{"compound": "zinc-blende ZnS", "space_group": "F-43m", "system": "-1% biaxial strain in the (001) plane", "expt.": "unstrained ZnS (F-43m): volume 19.84 Å³/atom (diffraction)", "method": "CHGNet 0.3.0 (machine-learned potential)", "volume [Å³/atom]": 20}